r2SCAN+rVV10 gives the (311̄) surface plane of Sc₂V₂C₃ (space group C2/m) a surface energy of 1.93 J/m2. r2SCAN+rVV10 gives CeHoSi (space group I4/mmm) a theoretical density of 7.80 g/cm³, a formation energy ΔEcp relative to the most competing phases of -16 meV per atom and a total DOS at the Fermi energy of 1.16 per eV per atom. a search for hops corrected by DFT (r2SCAN+U+rVV10 and a learned potential, which alone relaxed some or all structures) predicts that CdFeCl₄ (space group P4̄2c) has an Em (Cl vacancy, 3D) of 0.673 eV. HSE predicts that SrZn₂As₂ (space group P3̄m1) has a computed bandgap of 1.15 eV. r²SCAN gives CuPdF₄ (space group P2₁/c) a theoretical density of 5.20 g/cm³, a formation energy ΔEcp relative to the most competing phases of 60 meV per atom and a cohesive energy per atom of 3.46 eV/atom. r2SCAN+D4 gives the (201̄) surface plane of GeNbTe₆ (space group C2/m) a surface energy of 0.18 J/m2. r²SCAN gives Ti2Ta3Mo4 (space group I4/mmm) a bulk modulus B of 201 GPa. r²SCAN predicts that CaLaAlO₄ (space group Cmcm) has a bulk modulus B of 168 GPa. r²SCAN gives PrPa₂O₆ (space group Immm) (remark: 4f moments left out) a highest magnetic moment on any atom of 0.40 μB, a magnetisation μ0M of 0.09 T, a Fermi-level spin polarization magnitude of 93 % and an energetic preference for ferromagnetism over the lowest-lying alternative ordering of 5 meV per magnetic atom. r²SCAN gives NbP (space group I4₁md) a bulk modulus B of 195 GPa. As measured, NbP (I41md) has a bulk modulus of 207 GPa (synchrotron XRD in a diamond anvil cell). r²SCAN gives La₂GeS₅ (space group P2₁/c) a total magnetic moment per atom of 0.00 Bohr magnetons per atom. r2SCAN+rVV10, against HSE06's band edges predicts that substitutional C on the Sb site (CSb) in Sr₅Sb₂O₂ (space group Ima2) has a defect donor level below the conduction band edge of 1.60 eV, an acceptor ionisation energy (EA − EV) of 1.02 eV and a min(ET − EV, EC − ET) for the deepest defect level of 0.97 eV. r²SCAN predicts that PdSbSe (space group P213) has an E_f of -0.44 eV/atom. HSE predicts that Be₂C (space group Fm3̄m) has a computed Eg (direct) of 5.17 eV, a theoretical density of 2.50 g/cm³ and a formation energy ΔEcp relative to the most competing phases of -296 meV per atom. Experiment gives it a density of 2.4 g/cm³. r²SCAN predicts that ZrTi₂Ge (space group Cmcm) has a shear modulus G of 72 GPa and a modulus of elasticity in tension of 182 GPa. r2SCAN+rVV10 gives Zr₂NiAs₂ (space group P6₃/mmc) an E_f of -1.16 eV/atom. HSE06+MBD-FI (on r2SCAN+rVV10's structures) gives InSbSe (space group P2₁/m) (scheme: MBD-FI, parts: layers) an exfoliation energy E_exf from HSE06 with the MBD-FI dispersion correction of 20.4 meV Å⁻². the study of adsorption in HSE06+D4 (starting from r2SCAN's structures) predicts that the (010) surface plane of Ca₅Rh₁₄B₁₀ (space group Fmmm) has a CO adsorption energy (HSE06+D4) of -3.01 eV. r2SCANh gives Bi₃GaO₆ (space group Cm) (spin-paired calculation) an E_f of -1.41 eV/atom. r²SCAN predicts that HfTi₆Mn₂ (space group C2/m) has a γ (most stable face and termination) of 1.92 J/m2 and a Φ (lowest-energy face, lowest-energy termination) of 3.62 eV. r²SCAN predicts that Lu2AuZn (space group Fm-3m) has a volume per atom of 21.1 Å³/atom. r²SCAN gives La₃IrPt (space group R3) a volume per atom of 27.4 Å³/atom. r2SCAN+U predicts that Ba7CuRu16O48 (space group Cm) has a bulk modulus B of 85 GPa. r2SCAN+rVV10 gives the (213̄0) surface plane of BaIn₂P₂ (space group P6₃/mmc) a surface energy of 0.84 J/m2.